Simulation summary

Crystal & Symmetry & System & Method & Remark & Result & lab value \\
\hline
C$_{4}$SiTa$_{2}$Ti & P3m1, No. 156 & - & r²SCAN & - & volume 12.9 Å³/atom & - \\
Y2Zn17 & R-3m & +2.4% biaxial strain in the (0001) plane & optB86b-vdW & doubtful & extinction coefficient k at 589 nm 5.247 & - \\
CrRbSe$_{2}$ & R$\bar{3}$m, No. 166 & - & PET-OMat-S (machine-learned potential) & - & elastic constant C$_{44}$ 25.04 GPa; ν$_{VRH}$ 0.251; longitudinal sound velocity v$_{l}$ (polycrystalline) 4.023 km/s; polycrystalline shear wave velocity 2.319 km/s; Debye temperature from elastic constants 261.1 K & - \\
CoHf$_{4}$Pt$_{3}$ & Pm, No. 6 & - & r²SCAN & - & formation enthalpy -0.97 eV atom⁻¹ & - \\
C28H15N5 & P-1 & at 1 GPa & optB86b-vdW & - & N(E) within ~0.4 eV of E$_{F}$ 0.100 states/eV per atom & - \\
SrPd4O8 & R-3m & - & GGA-PBEsol & - & volume 14.8 Å³/atom & - \\
Ag$_{8}$V & I4/mmm, No. 139 & ferromagnetic order & GGA-PBEsol & - & lattice constant a 8.578 Å; length of lattice vector c 4.050 Å; ρ 10.18 g/cm^3; mean NN distance 2.844 Å & - \\
BaCl$_{4}$Pb & P4/mmm, No. 123 & - & LDA & - & m$_{e}$* 0.41 mₑ & - \\
CsTe$_{5}$UZr & Pmma, No. 51 & - & PBEsol+SOC & - & N(E) within ~0.4 eV of E$_{F}$ 0.832 states/eV per atom; maximum site-projected spin moment 1.439 Bohr magnetons; largest orbital moment magnitude on any atom 2.140 Bohr magnetons & - \\
Ge$_{3}$Y & Cmcm, No. 63 & at a pressure of 4 GPa & r²SCAN & - & N(E) within ~0.2 eV of E$_{F}$ 0.277 states/eV per atom & - \\
Ag$_{2}$GeSe$_{2}$Te$_{2}$Zn & C2, No. 5 & - & PET-OMat-S (machine-learned potential) & - & compression modulus 43 GPa & - \\
enargite-type Cu$_{3}$PSe$_{4}$ & - & (001) biaxial strain, ε = -1% & r²SCAN & - & lattice constant a 7.597 Å; cell parameter along the b axis 6.601 Å; length of lattice vector c 6.415 Å; ρ 5.549 g/cm^3; mean NN distance 2.306 Å; minimum first-shell coordination distance d$_{min}$ of Cu 2.373 Å & Cu3PSe4 (enargite, orthorhombic, Pmn21): a = 7.697, b = 6.661, c = 6.381 Å (powder XRD with Rietveld refinement, on the paper's own axes) \\